crystal, space group, method, mean atomic volume [A^3/atom], lab value
CsCl-type OsTi, -, r²SCAN, 15, volume 14.47 Å³/atom (diffraction)
CaCeBi2O6, P2/m, r²SCAN, 17, -
palladium triphosphide, "Im-3, no. 204", r²SCAN, 17, -
CsPt2Si, "R-3m, no. 166", GGA-PBE, 26, -